Relaxed structures from a DFT study of interstitial Ni in GaP (F-43m)

They can include metastable forms and reference structures, such as a clean host or a free molecule. Learned potentials proposed many of the starting structures, and made any amorphous part.

A periodic cell (Ga27NiP27, charge -1, net moment 1 μB), relaxed in DD-RSH-CAM with forces of up to 0.17 eV/Å left:
55
Lattice="-8.178 0 8.178 0 8.178 8.178 -8.178 8.178 0" pbc="T T T"
Ga -2.705 2.703 0.002
Ga -5.442 5.432 0.017
Ga -2.721 5.445 2.724
Ga -5.447 8.171 2.723
Ga -8.174 10.882 2.707
P -4.087 4.087 4.091
P -6.814 6.814 4.088
P -9.538 9.541 4.083
Ga -0.013 5.435 5.445
Ga -8.18 8.179 5.447
Ga -10.901 10.892 5.448
Ga -10.846 5.45 5.453
Ga -5.449 5.449 5.452
Ga -5.449 10.847 5.454
P -6.814 4.087 6.815
P -9.532 6.828 6.824
P -4.084 6.815 6.818
P -12.271 9.535 6.81
P -6.823 9.535 6.827
P -9.548 12.266 6.815
Ga -8.18 5.451 8.182
Ga -10.91 8.18 8.183
Ga -5.444 8.179 8.183
Ga -13.621 10.896 8.174
Ga -8.184 10.911 8.184
Ga -10.899 13.621 8.179
Ga -8.172 16.333 8.175
P -9.535 4.087 9.54
P -12.266 6.815 9.546
P -6.823 6.83 9.535
P -14.982 9.533 9.531
P -9.539 9.545 9.543
P -4.08 9.539 9.545
P -12.261 12.265 9.533
P -9.529 14.987 9.533
P -6.813 12.263 9.552
Ga -5.452 5.452 10.851
Ga -8.183 8.179 10.914
Ga -10.908 10.905 10.911
Ga -5.444 10.891 10.905
Ga -8.176 13.621 10.901
Ga -10.875 16.34 10.881
P -9.545 6.815 12.272
P -12.266 9.528 12.268
P -6.809 9.537 12.272
P -15.023 12.264 12.26
P -9.527 12.265 12.262
P -12.255 15.026 12.255
Ni -13.206 13.2 13.218
Ga -10.899 8.174 13.629
Ga -8.175 10.894 13.623
Ga -13.622 16.333 13.622
P -9.528 9.534 14.988
P -12.255 12.262 15.03
P -14.983 14.974 14.987

A periodic cell (Ga27NiP27, charge +4), relaxed in DD-RSH-CAM with forces of up to 0.17 eV/Å left:
55
Lattice="-8.178 0 8.178 0 8.178 8.178 -8.178 8.178 0" pbc="T T T"
Ga -2.698 2.718 0.038
Ga -0.064 0.073 0.058
Ga -5.448 5.45 0.117
Ga -2.673 0.072 2.666
Ga -5.452 2.743 2.746
Ga -0.049 2.707 2.679
Ga -8.169 5.468 2.74
Ga -2.741 5.458 2.746
Ga -5.46 8.178 2.743
P -4.092 4.075 4.098
P -6.81 6.795 4.097
P -9.536 9.538 4.114
Ga -0.118 5.442 5.448
Ga -8.166 8.177 5.448
Ga -5.45 0.102 5.455
Ga -8.166 2.744 5.457
Ga -2.74 2.742 5.457
Ga -10.796 5.449 5.459
Ga -5.452 5.458 5.457
Ga -2.739 8.178 5.464
Ga -5.45 10.806 5.457
P -6.81 4.075 6.816
P -9.525 6.817 6.83
P -4.092 6.794 6.816
P -12.247 9.529 6.837
P -6.83 9.509 6.833
P -9.553 12.232 6.841
Ga -5.452 2.74 8.166
Ga -8.166 5.459 8.164
Ga -2.735 5.465 8.172
Ga -10.897 8.184 8.191
Ga -5.445 8.177 8.168
Ga -8.179 10.901 8.191
P -9.546 4.109 9.54
P -6.829 6.817 9.524
P -14.972 9.537 9.549
P -9.537 9.517 9.548
P -4.113 9.541 9.535
P -12.246 12.231 9.53
P -9.542 14.967 9.544
P -12.254 6.816 9.565
P -6.833 12.234 9.563
Ga -5.459 5.445 10.787
Ga -8.18 8.183 10.905
Ga -10.897 10.901 10.905
P -12.228 14.974 12.236
P -9.559 6.817 12.259
P -12.252 9.508 12.256
P -6.833 9.534 12.256
P -14.973 12.24 12.29
P -9.525 12.235 12.251
Ni -13.667 13.757 13.605
P -9.553 9.544 14.975
P -12.29 12.258 14.973
P -15.026 14.976 15.041

A periodic cell (Ga27NiP27, charge +4, net moment 2 μB), relaxed in DD-RSH-CAM with forces of up to 0.11 eV/Å left:
55
Lattice="-8.178 0 8.178 0 8.178 8.178 -8.178 8.178 0" pbc="T T T"
Ga -0.058 0.051 0.056
Ga -2.677 2.688 0.053
Ga -5.452 5.468 0.127
Ga -2.676 0.053 2.674
Ga -5.449 2.743 2.742
Ga -0.063 2.696 2.667
Ga -8.167 5.466 2.741
Ga -2.745 5.462 2.746
Ga -5.461 8.189 2.747
P -4.095 4.076 4.098
P -6.812 6.8 4.097
P -9.542 9.528 4.107
Ga -8.163 8.189 5.448
Ga -5.458 0.104 5.454
Ga -8.167 2.742 5.458
Ga -2.741 2.739 5.45
Ga -10.782 5.466 5.455
Ga -5.453 5.464 5.455
Ga -0.127 5.461 5.464
Ga -2.742 8.182 5.463
Ga -5.459 10.831 5.45
P -6.811 4.076 6.811
P -9.518 6.829 6.835
P -4.091 6.795 6.816
P -12.253 9.533 6.834
P -6.822 9.522 6.83
P -9.561 12.227 6.838
Ga -5.46 2.739 8.167
Ga -8.163 5.461 8.163
Ga -2.737 5.462 8.172
Ga -10.897 8.195 8.189
Ga -5.446 8.181 8.166
Ga -8.178 10.909 8.188
P -9.549 4.113 9.538
P -6.833 6.822 9.524
P -14.979 9.528 9.545
P -9.541 9.533 9.545
P -4.11 9.528 9.543
P -12.249 12.226 9.524
P -9.543 14.955 9.546
P -12.25 6.83 9.569
P -6.831 12.236 9.563
Ga -5.444 5.46 10.78
Ga -8.186 8.192 10.899
Ga -10.899 10.909 10.907
P -15.028 12.234 12.235
P -12.237 14.989 12.241
P -9.561 6.823 12.253
P -12.256 9.524 12.264
P -6.833 9.535 12.252
P -9.523 12.236 12.255
Ni -13.64 13.635 13.624
P -9.543 9.528 14.977
P -12.233 12.246 15.032
P -15.023 14.989 15.029

A periodic cell (Ga27NiP27, charge -2), relaxed in DD-RSH-CAM with forces of up to 0.10 eV/Å left:
55
Lattice="-8.178 0 8.178 0 8.178 8.178 -8.178 8.178 0" pbc="T T T"
Ga -2.7 0.077 2.69
Ga -5.442 2.743 2.701
Ga -8.098 5.529 2.691
P -4.075 4.119 4.072
P -6.758 6.909 4.077
P -9.504 9.562 4.085
Ga -5.419 0.041 5.419
Ga -2.707 2.746 5.441
Ga -8.155 2.778 5.391
Ga -5.44 5.495 5.438
Ga -8.297 8.053 5.445
Ga -5.694 10.456 5.809
P -9.653 6.642 6.744
P -6.801 4.118 6.798
P -4.083 6.911 6.757
P -12.234 9.547 6.81
P -9.516 12.311 6.787
P -7.082 9.253 7.083
Ga -8.151 0.08 8.149
Ga -2.701 5.529 8.097
Ga -10.867 8.126 8.122
Ga -5.392 2.78 8.152
Ga -13.61 5.504 8.16
Ga -8.182 5.457 8.186
Ga -8.222 10.945 8.214
Ga -5.453 8.039 8.302
P -12.16 12.315 9.447
P -9.536 4.071 9.544
P -12.255 6.862 9.546
P -9.486 9.476 9.49
P -14.95 9.612 9.528
P -4.091 9.563 9.488
P -6.789 12.309 9.512
P -9.508 15.051 9.503
P -6.746 6.631 9.672
Ga -10.814 10.904 10.806
Ga -10.879 5.484 10.884
Ga -8.126 8.12 10.874
Ga -13.533 8.306 10.923
Ga -16.298 10.959 10.94
Ga -13.445 13.459 11.052
P -6.811 9.548 12.234
P -12.233 9.764 12.238
P -9.447 12.31 12.15
P -12.224 15.106 12.224
P -9.54 6.857 12.266
P -14.991 12.191 12.426
Ni -12.81 11.927 12.814
Ga -11.039 13.467 13.437
Ga -10.926 8.299 13.535
Ga -8.151 5.484 13.604
P -9.529 9.609 14.949
P -12.391 12.241 15.007
P -14.979 15.051 14.974
Ga -10.93 10.962 16.301

A periodic cell (Ga27NiP27, charge +3, net moment 3 μB), relaxed in DD-RSH-CAM:
55
Lattice="-8.178 0 8.178 0 8.178 8.178 -8.178 8.178 0" pbc="T T T"
Ga -0.066 0.049 0.066
Ga -2.687 2.698 0.061
Ga -5.466 5.474 0.141
Ga -2.7 0.068 2.694
Ga -0.068 2.7 2.679
Ga -5.459 2.75 2.753
Ga -8.183 5.471 2.751
Ga -2.752 5.466 2.757
Ga -5.471 8.193 2.758
P -4.106 4.095 4.11
P -6.824 6.814 4.105
P -9.551 9.547 4.119
Ga -5.482 0.118 5.482
Ga -8.176 2.746 5.468
Ga -2.748 2.748 5.46
Ga -10.795 5.47 5.459
Ga -5.464 5.471 5.466
Ga -0.133 5.472 5.473
Ga -8.178 8.187 5.46
Ga -2.753 8.19 5.473
Ga -5.475 10.829 5.469
P -6.819 4.091 6.823
P -9.536 6.838 6.845
P -4.101 6.812 6.828
P -12.257 9.55 6.843
P -6.839 9.531 6.843
P -9.569 12.249 6.847
Ga -5.465 2.742 8.175
Ga -8.174 5.464 8.171
Ga -2.745 5.469 8.184
Ga -10.909 8.197 8.2
Ga -5.458 8.184 8.178
Ga -8.189 10.916 8.197
P -9.557 4.128 9.55
P -6.845 6.835 9.535
P -4.123 9.551 9.55
P -12.26 12.244 9.532
P -12.262 6.842 9.58
P -14.988 9.542 9.552
P -9.552 9.549 9.555
P -6.843 12.253 9.577
P -9.562 14.979 9.565
Ga -5.453 5.465 10.787
Ga -8.195 8.198 10.91
Ga -10.911 10.916 10.917
P -9.57 6.84 12.266
P -12.268 9.541 12.274
P -6.844 9.553 12.263
P -9.534 12.249 12.267
P -15.035 12.253 12.25
P -12.253 15.011 12.253
Ni -13.635 13.642 13.623
P -9.551 9.543 14.989
P -12.256 12.261 15.039
P -15.023 15.003 15.034

A periodic cell (Ga27NiP27, charge +2), relaxed in DD-RSH-CAM with forces of up to 0.27 eV/Å left:
55
Lattice="-8.178 0 8.178 0 8.178 8.178 -8.178 8.178 0" pbc="T T T"
Ga -2.715 2.722 0.045
Ga -0.083 0.102 0.058
Ga -5.474 5.468 0.102
Ga -2.669 0.104 2.693
Ga -5.46 2.748 2.747
Ga -0.037 2.724 2.701
Ga -2.75 5.447 2.746
Ga -8.177 5.461 2.743
Ga -5.473 8.168 2.748
P -4.1 4.092 4.107
P -6.825 6.811 4.106
P -9.524 9.565 4.13
Ga -5.464 0.151 5.464
Ga -8.189 2.745 5.469
Ga -2.739 2.746 5.462
Ga -10.808 5.446 5.465
Ga -5.464 5.45 5.467
Ga -0.127 5.446 5.47
Ga -8.173 8.168 5.466
Ga -2.755 8.167 5.466
Ga -5.462 10.812 5.47
P -6.828 4.091 6.826
P -9.533 6.828 6.842
P -4.103 6.811 6.829
P -6.834 9.526 6.847
P -12.255 9.561 6.851
P -9.568 12.254 6.858
Ga -5.467 2.746 8.183
Ga -8.179 5.448 8.184
Ga -2.751 5.461 8.192
Ga -10.909 8.173 8.197
Ga -5.454 8.169 8.185
Ga -8.19 10.893 8.2
P -6.839 6.83 9.542
P -9.554 4.109 9.553
P -12.268 6.83 9.569
P -9.554 9.534 9.556
P -14.987 9.553 9.557
P -4.118 9.555 9.552
P -12.269 12.255 9.551
P -6.836 12.258 9.56
P -9.552 14.99 9.556
Ga -5.446 5.476 10.824
Ga -8.198 8.174 10.912
Ga -10.915 10.893 10.914
P -9.574 6.829 12.267
P -12.271 9.525 12.266
P -6.851 9.563 12.258
P -15.001 12.256 12.302
P -9.539 12.255 12.256
P -12.24 14.997 12.277
Ni -13.665 13.793 13.626
P -9.58 9.563 14.98
P -12.281 12.259 14.993
P -15.039 14.998 15.019

A periodic cell (Ga27NiP27, charge +2, net moment 2 μB), relaxed in DD-RSH-CAM:
55
Lattice="-8.178 0 8.178 0 8.178 8.178 -8.178 8.178 0" pbc="T T T"
Ga -0.059 0.067 0.062
Ga -2.687 2.7 0.065
Ga -5.474 5.468 0.142
Ga -2.696 0.066 2.687
Ga -0.068 2.7 2.686
Ga -5.461 2.741 2.753
Ga -8.181 5.466 2.754
Ga -2.754 5.456 2.758
Ga -5.469 8.179 2.757
P -4.106 4.095 4.109
P -6.823 6.821 4.11
P -9.55 9.551 4.118
Ga -5.464 0.119 5.467
Ga -8.178 2.742 5.471
Ga -2.75 2.74 5.461
Ga -10.796 5.473 5.455
Ga -5.464 5.459 5.466
Ga -0.133 5.473 5.477
Ga -8.18 8.179 5.46
Ga -2.75 8.179 5.472
Ga -5.467 10.815 5.463
P -6.821 4.095 6.825
P -9.536 6.842 6.848
P -4.103 6.82 6.823
P -6.839 9.536 6.838
P -12.259 9.556 6.848
P -9.57 12.253 6.844
Ga -5.468 2.74 8.181
Ga -8.175 5.456 8.174
Ga -2.747 5.465 8.178
Ga -10.908 8.19 8.202
Ga -5.459 8.178 8.174
Ga -8.19 10.908 8.192
P -6.845 6.843 9.533
P -4.122 9.555 9.546
P -12.258 12.253 9.534
P -9.555 4.131 9.554
P -12.261 6.842 9.578
P -14.986 9.553 9.563
P -9.552 9.557 9.555
P -6.846 12.254 9.578
P -9.552 14.984 9.555
Ga -5.455 5.465 10.789
Ga -8.198 8.191 10.908
Ga -10.914 10.908 10.919
P -9.57 6.843 12.262
P -12.267 9.537 12.273
P -6.847 9.557 12.263
P -15.024 12.262 12.255
P -9.535 12.255 12.267
P -12.258 15.01 12.257
Ni -13.644 13.642 13.641
P -9.557 9.553 14.99
P -12.261 12.264 15.031
P -15.023 15.01 15.034

A periodic cell (Ga27NiP27, charge +1, net moment 1 μB), relaxed in HSE06 with forces of up to 0.12 eV/Å left:
55
Lattice="-8.178 0 8.178 0 8.178 8.178 -8.178 8.178 0" pbc="T T T"
Ga -0.059 0.064 0.025
Ga -2.732 2.721 0.026
Ga -5.482 5.479 0.057
Ga -2.733 0.057 2.697
Ga -0.057 2.726 2.7
Ga -5.481 2.757 2.728
Ga -8.202 5.477 2.732
Ga -2.761 5.468 2.728
Ga -5.48 8.191 2.727
P -4.12 4.111 4.091
P -6.843 6.839 4.09
P -9.567 9.559 4.096
Ga -5.483 0.092 5.446
Ga -2.758 2.753 5.447
Ga -5.484 5.474 5.449
Ga -0.086 5.479 5.447
Ga -2.76 8.191 5.449
Ga -8.206 2.758 5.451
Ga -10.877 5.482 5.453
Ga -8.207 8.191 5.452
Ga -5.484 10.853 5.45
P -6.843 4.11 6.813
P -9.566 6.845 6.83
P -4.122 6.835 6.809
P -6.855 9.549 6.823
P -12.289 9.573 6.823
P -9.577 12.283 6.818
Ga -5.484 2.755 8.175
Ga -8.205 5.468 8.171
Ga -2.762 5.478 8.17
Ga -10.93 8.21 8.181
Ga -5.482 8.191 8.171
Ga -8.21 10.927 8.174
P -9.572 4.116 9.538
P -12.282 6.842 9.544
P -6.861 6.846 9.529
P -15.012 9.562 9.546
P -9.569 9.57 9.541
P -4.133 9.561 9.537
P -12.291 12.285 9.534
P -6.853 12.282 9.545
P -9.569 15.007 9.54
Ga -5.488 5.482 10.842
Ga -8.213 8.205 10.898
Ga -10.936 10.926 10.901
P -9.578 6.842 12.252
P -12.288 9.55 12.257
P -6.858 9.575 12.253
P -15.029 12.269 12.252
P -9.568 12.283 12.258
P -12.287 15.025 12.252
Ni -13.652 13.627 13.647
P -9.575 9.565 14.977
P -12.282 12.265 15.001
P -15.036 15.027 15.003

A periodic cell (Ga27NiP27), relaxed in HSE06 with forces of up to 0.12 eV/Å left:
55
Lattice="-8.178 0 8.178 0 8.178 8.178 -8.178 8.178 0" pbc="T T T"
Ga -5.461 5.461 0.011
Ga -5.457 2.733 2.728
Ga -8.178 5.457 2.724
P -4.088 4.092 4.086
P -6.814 6.819 4.085
P -9.547 9.542 4.08
Ga -8.175 2.737 5.445
Ga -2.724 2.729 5.448
Ga -10.889 5.462 5.441
Ga -5.451 5.457 5.448
Ga -8.18 8.183 5.444
Ga -2.735 8.18 5.446
Ga -5.461 10.896 5.443
Ga -5.444 0.062 5.455
Ga -0.053 5.45 5.46
P -6.811 4.093 6.814
P -9.535 6.818 6.813
P -4.088 6.815 6.816
P -12.253 9.549 6.825
P -6.817 9.539 6.813
P -9.543 12.254 6.828
Ga -5.452 2.728 8.179
Ga -8.177 5.458 8.172
Ga -2.722 5.456 8.178
Ga -10.901 8.174 8.18
Ga -5.456 8.181 8.168
Ga -8.169 10.901 8.184
P -9.548 4.099 9.533
P -12.267 6.817 9.544
P -6.814 6.82 9.528
P -14.999 9.542 9.533
P -9.537 9.537 9.541
P -4.102 9.56 9.522
P -12.251 12.256 9.535
P -6.813 12.268 9.546
P -9.54 14.999 9.54
Ga -5.442 5.451 10.846
Ga -8.198 2.729 10.882
Ga -10.906 5.461 10.904
Ga -13.634 8.185 10.899
Ga -8.171 8.173 10.906
Ga -2.732 8.211 10.871
Ga -10.897 10.9 10.908
P -12.225 15.008 12.25
P -9.547 6.822 12.267
P -12.268 9.542 12.264
P -6.82 9.55 12.262
P -15.003 12.243 12.255
P -9.536 12.268 12.264
Ni -14.02 14.059 13.226
P -9.554 9.556 14.974
P -12.279 12.284 14.978
P -15.004 15.008 15.028
Ga -8.207 8.208 16.347
Ga -10.911 10.921 16.342

A periodic cell (Ga27NiP27, charge +1, net moment 1 μB), relaxed in DD-RSH-CAM with forces of up to 0.15 eV/Å left:
55
Lattice="-8.178 0 8.178 0 8.178 8.178 -8.178 8.178 0" pbc="T T T"
Ga -0.062 0.06 0.028
Ga -2.729 2.715 0.028
Ga -5.482 5.484 0.064
Ga -2.729 0.059 2.692
Ga -0.061 2.714 2.693
Ga -5.48 2.759 2.728
Ga -8.204 5.479 2.73
Ga -2.762 5.468 2.728
Ga -5.484 8.191 2.728
P -4.12 4.112 4.091
P -6.844 6.836 4.089
P -9.572 9.56 4.101
Ga -5.483 0.089 5.448
Ga -2.759 2.757 5.45
Ga -5.484 5.474 5.449
Ga -0.084 5.481 5.44
Ga -8.206 8.19 5.449
Ga -5.482 10.844 5.449
Ga -8.206 2.759 5.452
Ga -10.874 5.482 5.452
Ga -2.762 8.19 5.451
P -6.843 4.111 6.812
P -9.565 6.848 6.829
P -4.122 6.834 6.81
P -6.859 9.549 6.825
P -12.287 9.573 6.823
P -9.574 12.287 6.817
Ga -5.482 2.756 8.173
Ga -8.206 5.468 8.169
Ga -2.762 5.478 8.169
Ga -10.929 8.211 8.182
Ga -5.482 8.19 8.169
Ga -8.21 10.93 8.176
P -9.572 4.116 9.538
P -12.28 6.848 9.548
P -6.862 6.847 9.529
P -15.009 9.561 9.539
P -9.57 9.573 9.54
P -4.135 9.561 9.537
P -12.292 12.287 9.534
P -6.855 12.284 9.548
P -9.572 15.006 9.539
Ga -5.492 5.48 10.846
Ga -8.213 8.21 10.897
Ga -10.935 10.93 10.899
P -9.58 6.847 12.249
P -15.041 12.259 12.246
P -12.282 15.034 12.245
P -12.284 9.548 12.251
P -6.857 9.578 12.254
P -9.565 12.284 12.256
Ni -13.637 13.608 13.659
P -9.574 9.562 14.978
P -12.28 12.263 15.011
P -15.043 15.036 15.009

A periodic cell (Ga27NiP27, charge +1, atomic moments summing to 0.8 μB), relaxed in r2SCAN with forces of up to 0.15 eV/Å left:
55
Lattice="-8.178 0 8.178 0 8.178 8.178 -8.178 8.178 0" pbc="T T T"
Ga -2.744 5.44 2.716
Ga -5.463 8.151 2.702
P -4.096 4.07 4.075
P -6.822 6.796 4.07
P -9.539 9.529 4.074
Ga -5.462 0.031 5.433
Ga -2.733 2.719 5.433
Ga -5.459 5.44 5.43
Ga -0.05 5.446 5.443
Ga -10.824 5.471 5.389
Ga -8.184 8.156 5.424
Ga -2.735 8.153 5.432
Ga -5.471 10.778 5.425
P -6.815 4.071 6.792
P -9.548 6.808 6.814
P -4.097 6.794 6.794
P -12.268 9.534 6.797
P -6.842 9.502 6.818
P -9.557 12.244 6.805
Ga -5.463 2.708 8.147
Ga -8.175 5.434 8.148
Ga -2.739 5.436 8.149
Ga -10.919 8.179 8.167
Ga -5.452 8.155 8.155
Ga -8.192 10.899 8.168
Ga -5.471 13.627 8.192
P -9.551 4.087 9.518
P -12.267 6.801 9.523
P -6.841 6.81 9.524
P -14.99 9.512 9.51
P -9.549 9.528 9.527
P -4.103 9.534 9.508
P -12.267 12.233 9.508
P -6.827 12.248 9.527
P -9.534 14.957 9.505
Ga -8.19 2.698 10.832
Ga -5.426 5.462 10.796
Ga -2.672 8.205 10.813
Ga -8.192 8.18 10.898
Ga -10.915 10.889 10.89
Ga -5.456 10.903 10.886
Ga -8.176 13.618 10.886
P -9.552 6.802 12.241
P -12.268 9.497 12.236
P -6.821 9.54 12.242
P -9.532 12.237 12.237
P -12.26 15.033 12.241
P -15.041 12.232 12.281
Ni -13.264 13.235 13.233
Ga -8.177 10.893 13.614
P -9.54 9.513 14.96
P -12.308 12.24 15
P -14.989 14.969 14.959
Ga -8.175 8.16 16.32
Ga -10.871 10.877 16.334
